Compound & Space group & System & Method & Remark & Result & experiment \\
\hline
Pb1 Sn1 Te2 & No. 25 & - & PBEsol & - & G$_{VRH}$ 27.79 GPa; modulus of elasticity (Hill average) 68.64 GPa; ν (Hill average) 0.235; longitudinal wave velocity of the polycrystalline aggregate 3.277 km/s; polycrystalline shear wave velocity 1.929 km/s; Debye temperature from elastic constants 199.9 K & Pb0.50Sn0.50Te (alloy, NaCl structure, Fm-3m): Debye temperature = 181.7 K (from elastic constants, from room-temperature elastic constants) \\
Ca1 Cl2 & No. 225 & (001) in-plane biaxial strain of +3% & PBE+D4 & - & strain energy 13.75 meV atom⁻¹; average in-plane stress (tensile positive) 2.778 GPa & - \\
B1 TiC & - & - & CHGNet 0.3.0 (machine-learned potential) & - & longitudinal wave velocity of the polycrystalline aggregate 9.181 km/s; polycrystalline shear wave velocity 4.586 km/s; Debye temperature from elastic constants 706.9 K & longitudinal speed of sound = 10.03 km/s (298 K), transverse speed of sound = 6.1 km/s (ceramic, 96% dense, pulse-echo ultrasonic), Debye temperature = 845 K (calorimetric) \\
ferroelectric orthorhombic ZrO$_{2}$ & - & - & PBE & doubtful: it includes the strain energy of another functional's geometry & heat of formation -3.43 eV atom⁻¹ & ZrO2 (baddeleyite, P21/c): formation enthalpy = -262.7 kcal/mol \\
ordered InTe$_{0.25}$Se$_{0.25}$S$_{0.5}$ & No. 156 & - & LDA & - & heat of formation -0.47 eV atom⁻¹ & - \\
Co4 Fe5 Pt1 & No. 123 & - & EAM (force field) & doubtful: it relaxed to a cell whose proportions differ from the given one's by over 8% & lowest zone-centre optic mode frequency (negative when imaginary) 75.30 cm-1 & - \\
AlGaO3 & R3c & +3.6% biaxial strain in the (0001) plane, other dimensions held & PBE & - & calculated energy band gap 2.77 eV & AlGaO3 (alloy, R-3c): band gap = 6.45 eV (film, XPS energy-loss onset) \\
3R-MoS$_{2}$ & - & - & MACE-MPA-0+D3(BJ) (machine-learned potential) & without LO-TO splitting & top zone-centre optical mode 488 cm-1 & MoS2 (P63/mmc): highest zone-centre phonon = 470 cm⁻¹ (300 K, infrared reflectivity) \\
Bi4SSe5 & - & sheet & PBE0@PBE & - & calculated energy band gap 2.09 eV & - \\
Mg1 O2 Sn1 & No. 156 & - & PBE & - & cell volume per atom 16.0 Å^3/atom & - \\
zinc-blende CdTe & - & - & PBEsol & - & calculated energy band gap 0.62 eV & band gap = 1.4 eV (p-type electrode) \\
Co1 Ho1 Si1 & No. 62 & - & PBE & - & cell parameter a 6.861 Å; lattice parameter b 4.173 Å; c lattice constant 6.887 Å & a = 6.8, b = 4.13, c = 7.11 Å (polycrystal, 295 K, powder XRD, on the paper's own axes) \\